We ran DFT-PBEsol on orthorhombic Fe-Ga compound Fe₅Ga [Cmmm] and found that its magnetic moment is 1.78 μB per atom.

We ran r²SCANh on tetragonal GeSe₂ [I4̄2d] (at 2 GPa) and found that its computed smallest direct gap is 2.762 eV. In the lab, GeSe2 (P21/c) at ambient pressure shows a band gap of 2.74 eV (at an unstated temperature).

When tetragonal gold silicide (Au₆Si) [P4/mmm] is calculated with DFT (r2SCAN) (remark: doubtful), the density of states within about 0.2 eV of the Fermi level is 0.305 states/eV per atom.

When monoclinic calcium iron lead carbide (Ca₂Fe₂Pb₂C) [C2/m] (-1.5% biaxial strain in the (001) plane) is calculated with DFT (r2SCAN), the lattice constant a is 11.20 Å, the lattice constant b is 4.158 Å, the lattice constant c is 7.460 Å, the density is 7.318 g/cm³, the mean distance to the nearest neighbour is 2.254 Å and the shortest distance from C to its first shell of neighbours is 1.743 Å.

We ran DFT (r2SCAN) on trigonal potassium indium bismuth hydride (KInBiH) [P3m1] and found that its formation energy is -0.33 eV per atom.

When tetragonal vanadium iridium cobalt germanide (VIrCoGe) [P4mm] is calculated with DFT (r2SCAN), the density is 11.88 g/cm³, the mean distance to the nearest neighbour is 2.515 Å, the lattice constant a is 3.142 Å, the lattice constant c is 5.307 Å and the mean distance from the Ir site to its 14 nearest neighbours is 2.777 Å.

When monoclinic C₅H₁₃Cl₃N₂Cd [P2₁] (on the lattice of C5H13Cl3N2Zn) is calculated with HSE06+D3, the computed smallest direct gap is 6.004 eV and the hole mass (harmonic mean over directions) is 2.746 m_e.

When Pd3Co2In2 [C2/m] (+1.5% biaxial strain in the (100) plane) is calculated with MVS (remark: doubtful: the average over energy may be far from the value at the Fermi level itself, and can even change the other way), the density of states within about 0.2 eV of the Fermi level is 0.747 states/eV per atom.

When tetragonal calcium tin oxide (Ca₄Sn₃O₁₀) [I4/mmm] is calculated with MACE-MPA-0 (machine-learned potential), the lowest optical phonon at the zone centre (negative if imaginary) is -135.6 cm⁻¹.

When orthorhombic Au-Cu-In compound Au₇Cu₂In₂ [Immm] (+3% biaxial strain in the (001) plane, other dimensions held) is calculated with vdW-DF2, the computed band gap is 0.00 eV.

When tetragonal Fe-Pt-Ni compound Fe₄Pt₄Ni [I4/mmm] is calculated with SevenNet-0 (machine-learned potential), the volume is 13.0 Å³ per atom.

We ran OFR2 on rhombohedral barium tantalum phosphide (BaTaP₂) [R3̄m] and found that its volume is 21.9 Å³ per atom.